Calculated properties

[HSE06] TmAsS (Pnma) (remark: 4f levels left out): calculated band gap = 0.00 eV
[r²SCAN] tetragonal BeLi2O2 (I-42d, no. 122): volume = 7.7 Å³ per atom
[r²SCAN] hexagonal GaMn4LiSe6 (P63, no. 173): calculated band gap = 1.93 eV
[PBEsol against the same mixture] rhombohedral Ta4GdC5 (R-3m, no. 166), compare: mixture: energy in PBEsol above the mixture of its competing phases = -3 meV per atom
[r²SCAN] corundum-type indium(III) sulfide: calculated band gap = 1.01 eV [observed: In2S3 (I41/amd): band gap = 2.12 eV (powder, optical characterisation)]
[r2SCAN+U] orthorhombic Pd2MnF6 (Aea2, no. 41): gain of a non-collinear order over the lowest collinear one = 0.0 meV per magnetic atom, gain of a non-collinear order with the crystal held = 0.0 meV per magnetic atom, gain of a non-coplanar order over the lowest flat or collinear one = 0.0 meV per magnetic atom, gain of the lowest order found, collinear or not, over the try's own = 0.0 meV per magnetic atom, net moment per magnetic atom with spins free to turn = 0.00 μB, magnetisation with spins free to turn = 0.00 T
[PBE] CaLaAsTe (P21/m): density = 5.06 g/cm³, energy above competing phases = 52 meV/atom, cohesive energy = 4.44 eV/atom
[r2SCANh] Be3As2 (I-42d): net magnetic moment = 0.00 μB per atom
[r²SCAN] tetragonal CaSO4 (calcium sulphate) (P42/mcm, no. 132): net magnetic moment = 0.00 μB per atom
[PBE] cubic Mn2W (Fd-3m, no. 227): net magnetic moment = 0.00 μB per atom
[r²SCAN] cubic Tc2TiGe (Fm-3m, no. 225): formation energy = -0.41 eV per atom
[HSE06] Fe2O3 (Cmc21): formation energy = -1.69 eV per atom [observed: Fe2O3 (haematite, R-3c): formation enthalpy = -824.2 kJ/mol (298.15 K)]
[r²SCAN] CaBr2F8 (P4/mcc): formation energy = -1.83 eV per atom
[r²SCAN] tetragonal Pd5FeMnZr (I4mm, no. 107) (remark: the magnetic order is undecided): largest atomic moment = 4.07 μB, magnetisation = 0.07 T, size of the spin polarisation at Fermi level = 21 %, lead of parallel spins over the best other order = -122 meV per magnetic atom
[r2SCAN+rVV10] cubic Sc2CdTe4 (Fd-3m, no. 227): volume = 31.6 Å³ per atom
[r2SCAN+rVV10] monoclinic MoRb2O2S2 (C2/c, no. 15): density = 3.51 g/cm³, energy above competing phases = -10 meV/atom, cohesive energy = 4.52 eV/atom
[r2SCAN+D4] Hg7Al2Br8 (P-1): formation energy = -0.71 eV per atom
[r²SCAN] MoGaB (Pmma): volume = 12.9 Å³ per atom
[r2SCAN+U] tetragonal FeMnO2 (I-42d, no. 122): formation energy = -1.66 eV per atom
[PBEsol, harmonic] hexagonal HfLa3Sb5 (P63/mcm, no. 193): lowest optical phonon at Γ (negative if imaginary) by PBEsol = 41 cm⁻¹, highest phonon at Γ without the LO shift by PBEsol = 173 cm⁻¹, lowest phonon among the waves that double the cell (negative if imaginary) by PBEsol = 37 cm⁻¹, most imaginary phonon (negative, or 0 if there is none) by PBEsol = 0 cm⁻¹, top of the phonon spectrum by PBEsol = 173 cm⁻¹, mean phonon frequency by PBEsol = 109 cm⁻¹
[r²SCAN] rhombohedral Fe5Ba2O10 (R-3m, no. 166): volume = 13.0 Å³ per atom
[PBE] orthorhombic SiO2 (silicon dioxide) (Aea2, no. 41): density = 2.56 g/cm³, energy above competing phases = 47 meV/atom, cohesive energy = 6.34 eV/atom [observed: SiO2 (hexagonal): density = 2650 kg/m³ (298 K); SiO2 (α-quartz, P3121): cohesive energy = 6.41 eV per atom]
[PBE] tetragonal Pd2PbO4 (I41/a, no. 88): volume = 12.9 Å³ per atom
[PBE] Sr2Pt2In (C2/c): volume = 25.8 Å³ per atom [observed: volume = 24.86 Å³/atom (diffraction)]